{"formula": "Rb8Ta6O19", "sg": "I4/m", "case": "(101) surface", "xc": "DFT-r2SCAN", "ionization potential [eV]": 4.45}
{"formula": "Sr2Ni9Zn", "sg": "Cmmm", "xc": "DFT-r2SCAN", "energy of the cheapest swap of two unlike atoms [eV]": -0.18}
{"formula": "Pt(CH5N)2(C5H6ON3)2·4H2O", "sg": "P-1", "xc": "r2SCAN+rVV10", "formation energy [eV per atom]": -0.40}
{"formula": "sulvanite-type Cu3VTe4", "xc": "an optimally tuned hybrid (PBE-based, with a spin-orbit correction)", "computed excess of the least direct gap over the band gap, by the optimally tuned hybrid [eV]": 0.35}
{"formula": "hexagonal RaPd6Ga4", "sg": "P-6m2, #187", "xc": "DFT-r2SCAN", "net magnetic moment [μB per atom]": 0.00}
{"formula": "Ag2InBSe4", "sg": "I-4", "xc": "DFT-r2SCAN", "density-of-states mass of the electrons [mₑ]": 0.12, "density-of-states mass of the holes [mₑ]": 2.06, "electrons' least distance to the next band, among the states near their edge [eV]": 1.58, "electron mass in the lightest direction [mₑ]": 0.12, "electron mass in the heaviest direction [mₑ]": 0.13, "distance from the electrons' edge to the other spin's [eV]": 0.00}
{"formula": "rhombohedral TlGe3SbTe5", "sg": "R3m, #160", "case": "neutral missing Te atom, at the Te-rich extreme", "xc": "r2SCAN+rVV10", "formation energy [eV]": 1.45}
{"formula": "monoclinic YZr4N4", "sg": "C2/m, #12", "case": "slab: large", "xc": "DFT-r2SCAN", "remark": "−3.07 eV on another face", "adsorption energy of OH by r2SCAN [eV]": -1.871}
{"formula": "monoclinic NpRuGa2 (120)", "sg": "P21/m, #11", "xc": "DFT-r2SCAN", "work function [eV]": 3.82}
{"formula": "rhombohedral Y8ZrN6", "sg": "R-3, #148", "xc": "r2SCAN+rVV10", "volume [Å³ per atom]": 17.8}
{"formula": "Nd4GeSe3", "sg": "I4/mmm", "xc": "r2SCAN+rVV10", "shear modulus [GPa]": 46, "Young's modulus [GPa]": 115}
{"formula": "MgSnP2", "sg": "I-42d", "xc": "DD-r2SCANH with spin-orbit coupling", "computed band gap [eV]": 2.35}
{"formula": "triclinic Y4Zr3O12 (111)", "sg": "P-1, #2", "xc": "DFT-r2SCAN", "adsorption energy of whole H2O in the try's functional [eV]": -0.87}
{"formula": "orthorhombic YGe3 (170)", "sg": "Cmcm, #63", "xc": "DFT-r2SCAN", "surface energy [J/m²]": 0.92}
{"formula": "rhombohedral Mn3FeSi4", "sg": "R3, #146", "case": "double counting: fixed, kelvin: 600", "xc": "r2SCAN+DMFT at 600 K with a fixed double counting, paramagnetic", "paramagnet's gap by DMFT [eV]": 0.0}
{"formula": "monoclinic CuZn2(BC4N4)3(CN)4", "sg": "Cm, #8", "xc": "r2SCAN+rVV10", "bulk modulus [GPa]": 21}
{"formula": "LiMo2O4", "sg": "Imma", "xc": "r2SCAN+U+rVV10", "net magnetic moment [μB per atom]": 0.00}
{"formula": "monoclinic BaMn2O4", "sg": "P21/c, #14", "xc": "r2SCAN+rVV10", "formation energy [eV per atom]": -2.47}
{"formula": "tetragonal Gd2Ru2In", "sg": "P4/mbm, #127", "xc": "DFT-r2SCAN", "density [g/cm³]": 9.73, "energy above competing phases [meV/atom]": 60, "cohesive energy [eV/atom]": 4.95, "states at Fermi level [per eV per atom]": 0.61}
{"formula": "tetragonal Tl2CdGeTe4", "sg": "I-42m, #121", "xc": "DFT-HSE06", "volume [Å³ per atom]": 32.9, "experimental value": "volume = 31.08 Å³/atom (175 K, diffraction)"}
{"formula": "trigonal Y3GeS2 (10-12)", "sg": "P-3m1, #164", "xc": "r2SCAN+rVV10", "surface energy [J/m²]": 0.89}
{"formula": "monoclinic In2Ti2O7", "sg": "C2/m, #12", "xc": "the study of doping limits (r2SCAN, against HSE06's band edges)", "n-type doping limit below the conduction-band bottom [eV]": 0.29, "p-type doping limit above the valence-band top [eV]": 2.09, "lower doping limit [eV]": 0.29}
{"formula": "rhombohedral BSe", "sg": "R-3m, #166", "xc": "DD-RSH-CAM with spin-orbit coupling", "computed excess of the least direct gap over the band gap by DD-RSH-CAM [eV]": 1.14}
{"formula": "Fe3Ni3B2", "sg": "P21", "case": "(10-3) surface", "xc": "DFT-r2SCAN", "surface energy [J/m²]": 2.47}
{"formula": "hexagonal Hf6CoAl2 (11-21)", "sg": "P-62m, #189", "case": "non-spin-polarized", "xc": "DFT-r2SCAN", "surface energy [J/m²]": 2.01}
{"formula": "rhombohedral CaSn2As2", "sg": "R-3m, #166", "xc": "r2SCAN+rVV10", "formation energy [eV per atom]": -0.63}
{"formula": "K3NaSn3Se8", "sg": "P4/nbm", "xc": "DFT-r2SCAN", "density [g/cm³]": 4.00, "energy above competing phases [meV/atom]": -6, "cohesive energy [eV/atom]": 3.17, "experimental value": "K3NaSn3Se8 (tetragonal): density = 4.155 g/cm³ (calculated from X-ray cell)"}
{"formula": "Ti2TaInC2", "sg": "P63/mmc", "xc": "DFT-r2SCAN", "computed band gap [eV]": 0.00}
{"formula": "tetragonal Zr2Si (110)", "sg": "I4/mcm, #140", "xc": "DFT-r2SCAN", "surface energy [J/m²]": 2.32}
{"formula": "monoclinic Zn2Si2SbAs3 (001)", "sg": "C2, #5", "xc": "r2SCAN+rVV10", "remark": "may be polar", "surface energy [J/m²]": 1.00}
{"formula": "rhombohedral ZnAlAsSe (11-20)", "sg": "R3m, #160", "xc": "DFT-r2SCAN", "remark": "on (11−20), next to Al and As", "barrier to splitting adsorbed H2 in r2SCAN [eV]": 0.84, "barrier to splitting gaseous H2 in r2SCAN [eV]": 0.783, "energy of H2's fragments side by side in r2SCAN [eV]": -0.35, "transition-state energy for splitting H2 in r2SCAN [eV]": 0.78}
{"formula": "h-YInO3", "xc": "an optimally tuned hybrid (PBE-based)", "tuned share of exact exchange at short range [%]": 26.0, "spread of the Wannier function that it's tuned on [Å²]": 1.20}